optB88-vdW predicts that cubic tungsten sulfide (WS3) [Pm-3m] ((001)-plane biaxial strain: +4.5%, cell clamped out of plane) (remark: without LO-TO splitting) has a maximum zone-center phonon frequency (no LO-TO splitting) of 326 cm⁻¹. GGA-PBEsol predicts that cubic cesium tungsten iodide (Cs2WI6) [Fm-3m] (remark: without LO-TO splitting) has a maximum zone-center phonon frequency (no LO-TO splitting) of 164 cm⁻¹. GGA-PBEsol gives BaCdPb2 [Amm2] (remark: without LO-TO splitting) a maximum zone-center phonon frequency (no LO-TO splitting) of 109 cm⁻¹. PET-MAD-S 1.6 (machine-learned potential) predicts that rocksalt ZrN [Fm-3m] (+1.5% (001) biaxial strain) (remark: without LO-TO splitting) has a maximum zone-center phonon frequency (no LO-TO splitting) of 485 cm⁻¹. Experimentally, CaS (Fm-3m) has a highest zone-centre phonon of 229 cm⁻¹ (single crystal, infrared reflection). GGA-PBE gives rock-salt CaS [Fm-3m] (remark: without LO-TO splitting) a maximum zone-center phonon frequency (no LO-TO splitting) of 215 cm⁻¹. Measurements on GaN (F-43m) find a highest zone-centre phonon of 552 cm⁻¹. GGA-PBE gives zincblende GaN [F-43m] (remark: without LO-TO splitting) a maximum zone-center phonon frequency (no LO-TO splitting) of 518 cm⁻¹. GGA-PBEsol gives ScGaGeSiO7 [P1] (-1% biaxial strain in the (001) plane) (remark: without LO-TO splitting) a maximum zone-center phonon frequency (no LO-TO splitting) of 1045 cm⁻¹. EAM (force field) predicts that hexagonal Ti-Cu compound TiCu [P-6m2] ((0001)-plane biaxial strain: -2.4%, cell clamped out of plane) (remark: doubtful: it relaxed to a cell whose proportions differ from the given one's by over 8%; without LO-TO splitting) has a maximum zone-center phonon frequency (no LO-TO splitting) of 299 cm⁻¹. PET-OMAD-S+D3(BJ) (machine-learned potential) predicts that a sheet of tin platinum selenide (SnPtSe4) (remark: without LO-TO splitting) has a maximum zone-center phonon frequency (no LO-TO splitting) of 236 cm⁻¹. GGA-PBE predicts that orthorhombic potassium lanthanum titanium oxide (KLaTi2O6) [Amm2] (+2% [001] uniaxial strain) (remark: without LO-TO splitting) has a maximum zone-center phonon frequency (no LO-TO splitting) of 715 cm⁻¹. PET-OMat-S (machine-learned potential) gives Al5In3P2N2Sb4 [Cm] (remark: without LO-TO splitting) a maximum zone-center phonon frequency (no LO-TO splitting) of 567 cm⁻¹. SevenNet-l3i5 (machine-learned potential) gives ZrNi3 [Pm-3m] (remark: without LO-TO splitting) a maximum zone-center phonon frequency (no LO-TO splitting) of 267 cm⁻¹. MACE-MPA-0 (machine-learned potential) predicts that trigonal gallium aluminum arsenide (Ga2AlAs3) [P3m1] (+1% [11-20] uniaxial strain) (remark: without LO-TO splitting) has a maximum zone-center phonon frequency (no LO-TO splitting) of 332 cm⁻¹. GGA-PBE gives cubic Mg-Tl-In compound Mg2TlIn [F-43m] (remark: without LO-TO splitting) a maximum zone-center phonon frequency (no LO-TO splitting) of 160 cm⁻¹. PET-OMat-S+D3(BJ) (machine-learned potential) gives monoclinic scandium indium gallium nitride (Sc4InGaN6) [C2/m] (remark: without LO-TO splitting) a maximum zone-center phonon frequency (no LO-TO splitting) of 659 cm⁻¹. SevenNet-l3i5 (machine-learned potential) gives MgZn2O3 [I-4m2] (+2.4% biaxial strain in the (001) plane, other dimensions held) (remark: without LO-TO splitting) a maximum zone-center phonon frequency (no LO-TO splitting) of 527 cm⁻¹. r²SCAN gives trigonal scandium copper aluminum oxide (ScCu2AlO4) [P-3m1] (remark: without LO-TO splitting) a maximum zone-center phonon frequency (no LO-TO splitting) of 771 cm⁻¹. MACE-MPA-0 (machine-learned potential) gives orthorhombic tantalum molybdenum boride (TaMoB4) [Pmmm] (remark: without LO-TO splitting) a maximum zone-center phonon frequency (no LO-TO splitting) of 771 cm⁻¹. PET-OMat-S (machine-learned potential) predicts that cubic Cs-K compound CsK [Pm-3m] (remark: without LO-TO splitting) has a maximum zone-center phonon frequency (no LO-TO splitting) of 45 cm⁻¹. GGA-PBEsol gives cubic cesium silver aluminum fluoride (Cs2AgAlF6) [Fm-3m] (remark: without LO-TO splitting) a maximum zone-center phonon frequency (no LO-TO splitting) of 524 cm⁻¹. GGA-PBE predicts that Al4PN3 [P-43m] (remark: without LO-TO splitting) has a maximum zone-center phonon frequency (no LO-TO splitting) of 582 cm⁻¹. PET-OMat-S (machine-learned potential) predicts that a sheet of ZrPtS2Se2 (+1.5% biaxial strain in its plane) (remark: without LO-TO splitting) has a maximum zone-center phonon frequency (no LO-TO splitting) of 349 cm⁻¹. Experiment gives GaP (F-43m) a highest zone-centre phonon of 367 cm⁻¹ (zinc blende, Raman spectroscopy). GFN1-xTB (tight binding) gives gallium phosphide (GaP) (remark: without LO-TO splitting) a maximum zone-center phonon frequency (no LO-TO splitting) of 300 cm⁻¹. PBE+D4 gives trigonal Cd2SSe [P3m1] (at 0.5 GPa) (remark: without LO-TO splitting) a maximum zone-center phonon frequency (no LO-TO splitting) of 265 cm⁻¹.